First-principles data

Q: What does r²SCAN give for ordered MnTe₀.₇₅Se₀.₂₅ [P6̄m2, #187]?
A: The sizes of spin moments (with spin-orbit coupling, Mn) is 4.35 μB.

Q: What does r²SCAN give for Mg3Pt [P63cm]?
A: The plasma frequency is 4.73 eV, the rms Fermi velocity is 6.11 ×10⁵ m/s, the resistivity times mean free path is 14.6 ×10⁻¹⁶ Ω m², the lowest plasma frequency is 4.65 eV, the highest plasma frequency is 4.77 eV and the resistivity times mean free path along best axis is 14.0 ×10⁻¹⁶ Ω m².

Q: What does r²SCAN+rVV10 give for tungsten ditelluride [C2/m, #12]?
A: The interband ε2 (0.5 eV) is 13, the interband ε2 (0.75 eV) is 11, the interband ε2 (1 eV) is 10, the interband ε2 (1.25 eV) is 9.3, the interband ε2 (1.5 eV) is 9.3 and the interband ε2 (2 eV) is 6.8.

Task: estimate the r²SCAN result for In₃RhCa₃Ge₂ [P6̄2m, #189].
Answer: states at the Fermi level per eV per atom of its element (Ca 3d) 0.47, states at the Fermi level per eV per atom of its element (Rh 4d) 0.64, states at the Fermi level per eV per atom of its element (In 5s) 0.086, states at the Fermi level per eV per atom of its element (In 5p) 0.62, states at the Fermi level per eV per atom of its element (Ge 4s) 0.019 and states at the Fermi level per eV per atom of its element (Ge 4p) 0.54

When CdAg2GeS4 (Pna21) is measured, the band gap is 2.32 eV (UV/vis/NIR diffuse reflectance).
Q: What does HSE give for CdAg₂GeS₄ [Pna2₁, #33]?
A: The calculated band gap is 2.01 eV.

Q: What does r²SCAN+rVV10 give for SnNpCs₂Te₄ [P2/m, #10]?
A: The energy of formation is -1.04 eV per atom.

Q: What does r²SCAN+rVV10 give for In₃LaTe₄ [R3̄m, #166]?
A: The mean Bader charge (La) is 1.67 e, the mean Bader charge (In) is 0.65 e and the mean Bader charge (Te) is -0.90 e.

Task: estimate the HSE result for ordered Sr₂Ge₀.₅Si₀.₅ [R3̄m, #166].
Answer: calculated least direct gap 0.76 eV and calculated band gap with spin-orbit coupling 0.76 eV

Q: What does r²SCAN give for SnK₂Si₃O₉ [R3, #146]?
A: The elastic constant (C15) is -3.6 GPa.

Task: estimate the r²SCAN result for KNbP₂O₈ [C2/c, #15].
Answer: electrons per atom (filled shells, O 2p) 5.0 and band centre from the valence band top (filled shells, O 2p) -2.70 eV

Task: estimate the r²SCAN+U+rVV10 result for MnHCl₃ [P1̄, #2].
Answer: electron density of states mass 5.8 m_e, effective density of conduction states at 300 K 3.5e+20 per cm³, distance to the next conduction band of its spin 0.11 eV, hole mass 2.0 m_e, hole density of states mass 5.4 m_e and effective density of valence states at 300 K 3.2e+20 per cm³

Q: What does r²SCAN+rVV10 give for C10H8N2O4Zn [P-1]?
A: The hole mass (at 22° from [110]) is 4.7 m_e, the hole mass (at 5° from [1−10]) is 9.8 m_e and the hole mass (at 5° from the normal to the ab plane) is 19 m_e.

Q: What does r²SCAN give for Zr2Fe3Si [P63/mmc]?
A: The nearest neighbours (Fe–Fe) is 2.45 Å, the nearest neighbours (Fe–Si) is 2.51 Å and the nearest neighbours (Zr–Fe) is 2.92 Å.

Task: estimate the r²SCAN result for CuPdTa₃ [I4mm, #107].
Answer: unscreened plasma energy of free electrons 4.45 eV, least unscreened plasma energy over polarisations 2.71 eV, lowest plasmon 20.32 eV, sunlight absorbed by an opaque piece 42 %, daylight through a 10 nm film 19 % and width of hyperbolic range 0.00 eV

Experimentally, Sn3La5Br (P63/mcm) has a volume of 30.97 Å³/atom (diffraction).
Task: estimate the r²SCAN result for Sn₃La₅Br [P6₃/mcm, #193].
Answer: volume 31.9 Å³ per atom

Task: estimate the r²SCAN+rVV10 result for NbZrSe₄ [P2/m, #10].
Answer: nearest neighbours (Nb–Se) 2.61 Å and nearest neighbours (Zr–Se) 2.67 Å

Task: estimate the r²SCAN result for NiCoSc₂ [Fm3̄m, #225].
Answer: mean spins with what they induce (Co) 1.04 μB

Task: estimate the r²SCAN+rVV10 result for scandium monotelluride [Fm3̄m, #225].
Answer: energy of formation -1.29 eV per atom

Q: What does r²SCAN give for Mn₃BaAs₃ [P6₃/m, #176]?
A: The energy of formation is -0.73 eV per atom.

Q: What does r²SCAN give for CoCaGe₂ [Cmcm, #63]?
A: The permittivity at 633 nm (ε1) is -2.8 and the permittivity at 633 nm (ε2) is 9.8.

Task: estimate the r²SCAN result for Al₄CuLa [Cmcm, #63] (remark: metallic, and in good metals electrons carry most of the heat).
Answer: bulk over shear modulus 1.40, longitudinal sound speed 5.95 km/s, transverse sound speed 3.60 km/s, mean sound speed 3.98 km/s, Debye temperature 446 K and minimum lattice thermal conductivity 1.0 W/(m K)

Q: What does r²SCAN give for hilgardite-type Eu₂B₅O₉Br?
A: The electron mass (along a) is 0.60 m_e, the electron mass (along c) is 0.65 m_e and the electron mass (along b) is 0.67 m_e.

Task: estimate the r²SCAN result for Hf2MnCu [P4/mmm].
Answer: electrons per atom (filled shells, Hf 5d) 3.2, band centre from the Fermi level (filled shells, Hf 5d) -2.17 eV, electrons per atom (filled shells, Mn 3d) 5.7, band centre from the Fermi level (filled shells, Mn 3d) -2.52 eV, electrons per atom (filled shells, Cu 3d) 9.6 and band centre from the Fermi level (filled shells, Cu 3d) -3.55 eV

Q: What does r²SCAN give for AlInAg₂Y₄ [R3̄m, #166]?
A: The permittivity at 633 nm (ε1) is -1.1 and the permittivity at 633 nm (ε2) is 15.